Simulation summary

Within DFT-r2SCAN, CaAu2Si (space group Cmcm) is found to have a R at λ = 450 nm of 54 %, a R at λ = 550 nm of 48 %, a R at λ = 633 nm of 49 % and a R at λ = 650 nm of 52 %.

Hg2ReO5 (space group P-1) was studied in r²SCAN+rVV10, where its 5d-projected electron count per Hg site in the occupied bands equals 9.8, its Hg 5d-band center vs. VBM (occupied states) equals -5.25 eV, its 5d-projected electron count per Re site in the occupied bands equals 3.9, its Re 5d-band center vs. VBM (occupied states) equals -5.25 eV, its 2p-projected electron count per O site in the occupied bands equals 4.8 and its O 2p-band center vs. VBM (occupied states) equals -3.09 eV.

Within DFT-r2SCAN, PdAg2F (space group P4/mmm) is found to have an ε″ (interband, 0.5 eV) of 0.47, an ε″ (interband, 0.75 eV) of 6.4, an ε″ (interband, 1 eV) of 6.4, an ε″ (interband, 1.25 eV) of 6.8, an ε″ (interband, 1.5 eV) of 7.4 and an ε″ (interband, 2 eV) of 9.6.

MnAuCl4 (space group C2/c) was studied in r²SCAN+U+rVV10 shifted to the HSE06 gap, where its calculated energy difference ΔE (absorption onset minus band gap) equals 0.00 eV, its energy at which direct absorption first reaches 10 per micrometre equals 0.97 eV, its optical absorption coefficient for vertical transitions at a wavelength of 589 nm equals 7.1 per μm and its ideal PCE at 0.5 μm absorber thickness (direct transitions only) equals 31.0 %.

Fr4BrCl3 (space group Cmmm) was studied in r²SCAN+rVV10 shifted to the HSE06 gap, where its RI (long-wavelength limit) equals 1.63, its optical permittivity ε_opt equals 2.65, its refractive index at 589 nm equals 1.65, its Δn (long-wavelength limit) equals 0.001, its birefringence Δn at 589 nm equals 0.001 and its reciprocal dispersive power equals 43.

Within DFT-r2SCAN, tetragonal CaAlSn₂ (space group I4/mmm, No. 139) is found to have an average Bader charge of Ca of 1.38 e, an average Bader charge of Al of 0.85 e and an average Bader charge of Sn of -1.11 e.

Within DFT-HSE06, monoclinic SrNb₂V₂O₁₁ (space group Cm, No. 8) is found to have a calculated bandgap of 3.70 eV. As measured, it has a band gap of 2.01 eV (powder, UV-vis diffuse reflectance).

Within r²SCAN+U, monoclinic Rb₂SrPuO₄ (space group P2/m, No. 10) is found to have an unsigned on-site spin magnetic moment (Pu, w/ SOC) of 3.39 μB.